Calculated properties

We ran MACE-MPA-0 (machine-learned potential) on monoclinic Rb₂Li₂PbO₄ (space group #12) and found that its arithmetic mean of the Voigt and Reuss shear moduli is 25.59 GPa, its Young's modulus (Voigt–Reuss–Hill average) is 66.77 GPa, its Poisson's ratio (Voigt–Reuss–Hill average) is 0.304, its longitudinal wave velocity of the polycrystalline aggregate is 4.057 km/s, its shear sound speed (polycrystalline) is 2.151 km/s and its elastic Debye temperature θD is 288.9 K.

When Ba5SSe4 (space group Immm) is calculated with HSE (remark: doubtful), the electron band mass is 0.42 mₑ.

We ran GGA-PBEsol on tetragonal FeCo₅Ge₂ (space group #139) (remark: doubtful: the cell and its end members may not have kept one structure) and found that its ΔE_mix vs. Pm3̄m Fe₃Ge and Pm3̄m Co₃Ge is -3.411 meV/atom.

We ran vdW-DF-cx on tetragonal CuInSnTe₄ (space group #82) and found that its calculated bandgap is 0.46 eV.

We ran LDA on Pt2CuZn (space group P4/mmm) and found that its softest optical mode frequency at q = 0 (negative if unstable) is 102.7 cm-1.

When tetragonal Fr₂NbSeCl₅ (space group #107) is calculated with r²SCAN, the directionally averaged hole effective mass (harmonic mean) is 1.733 mₑ.

When Nb6InSn (space group Pm-3) (-2% uniaxial strain along [001]) is calculated with PET-MAD-S 1.6 (machine-learned potential), the average volume per atom is 18.7 A^3/atom.

When Al2S2Se (space group I41md) is calculated with GGA-PBEsol, the electron band mass is 0.36 mₑ.

When face-centered cubic Ir (ε_[110] = -0.8%, uniaxial) is calculated with r²SCAN, the bulk resistivity at room temperature is 4.6 micro-ohm cm. When unstrained Ir (Fm-3m) is measured, the resistivity is 5.3 μΩ cm (293 K).

When Sr2Au2NiO2Se2 (space group I4/mmm) is calculated with PET-OMat-S (machine-learned potential) (remark: without LO-TO splitting), the top zone-centre optical mode is 437 cm-1.

When tetragonal ordered Ta₄AlSi₀.₅Ge₀.₅ (space group #89) is calculated with MS2 (remark: doubtful: it includes the strain energy of another functional's geometry), the formation energy is -0.30 eV atom⁻¹.

When cubic TiMnRhSn (space group #216) (fixed TiMnRhGe cell) is calculated with optB88-vdW (remark: doubtful: the gap is so narrow that the bands may be crossed or inverted), the calculated lowest direct band-gap energy E_dir is 0.109 eV.

We ran WC on GaAl3N4 (space group C2/m) and found that its calculated bandgap is 3.16 eV. Experimentally, GaAl3N4 (alloy, P63mc) has a band gap of 5.2 eV (film, doped, 295 K, photoluminescence).

We ran r2SCAN+rVV10 on cubic PtNiAl₂ (space group #225) and found that its average DOS within approximately ±0.2 eV of the Fermi level is 0.372 states/eV per atom and its average Fermi velocity is 8.248 10⁵ m/s.

We ran PBEsol+SOC on ZrMoSi6 (space group P4/mmm) (on the lattice of ZrMoAl6) and found that its net spin moment is 0.04 μ_B/atom.

We ran r²SCAN on trigonal MgZn₅O₆ (space group #164) and found that its average volume per atom is 9.6 A^3/atom.

We ran r²SCAN on cubic NbW₂Mo (space group #225) and found that its bulk resistivity at room temperature is 5.1 micro-ohm cm.

When orthorhombic NbVAg₈ (space group #65) is calculated with LDA, the average DOS within approximately ±0.2 eV of the Fermi level is 0.613 states/eV per atom.

When tetragonal InAl₂PAs₂ (space group #119) (ε_[110] = -3%, uniaxial) is calculated with PET-MAD-S 1.6 (machine-learned potential), the average volume per atom is 23.5 A^3/atom.

We ran HSE on orthorhombic Mg₄MnSe₂Te₃ (space group #44) (remark: not the ground state) and found that its average volume per atom is 30.4 A^3/atom.

When AlBN2 (space group Pmn21) is calculated with PET-OMat-S (machine-learned potential), the average volume per atom is 8.1 A^3/atom.

When Zn4SSe2Te (space group Pmm2) is calculated with GGA-PBEsol, the bulk modulus is 63 GPa.

We ran GGA-PBEsol on stannite-type Cu₂HgSiTe₄ (+1% (110) biaxial strain) and found that its energy relative to the unstrained structure is 1.587 meV/atom and its average of the two in-plane principal stresses (tension taken as positive) is 0.940 GPa.

We ran HSE on TiIrCoAl (space group F-43m) (at 8 GPa) and found that its net spin moment is 0.25 μ_B/atom.

When trigonal Ta₄Nb₂C₃ (space group #157) is calculated with SevenNet-l3i5 (machine-learned potential), the softest optical mode frequency at q = 0 (negative if unstable) is 127.6 cm-1.

When CsRbMg2As2 (space group P4mm) (on the lattice of CsRbMg2P2) is calculated with r²SCAN, the mean NN distance is 2.969 Å and the ⟨dNN⟩ (As site, 4-fold coordination) is 2.687 Å.

When α-Pt₂Si (+2.4% (100) biaxial strain, out-of-plane dimension fixed) is calculated with BLYP (remark: without LO-TO splitting), the top zone-centre optical mode is 251 cm-1.

We ran HSE on monoclinic ordered Pb₂CdS₁.₅Se₁.₅ (space group #12) (ε_[010] = +2.25%, uniaxial) and found that its calculated bandgap is 0.91 eV.

When tetragonal LiBS₂ (space group #122) is calculated with LDA, the calculated bandgap is 2.05 eV.

When trigonal Cr₂MoVN₄ (space group #156) (+1.6% (0001) biaxial strain) is calculated with LDA, the average DOS within approximately ±0.2 eV of the Fermi level is 0.576 states/eV per atom.

When orthorhombic ordered K₀.₇₅Na₀.₂₅Cl (space group #65) is calculated with LDA, the mean high-frequency relative permittivity is 2.454 and the orientationally averaged refractive index in the long-wavelength limit is 1.566.

When tetragonal AgAlSiS₄ (space group #82) (+0.5% (001) biaxial strain) is calculated with GGA-PBEsol, the εs is 8.1.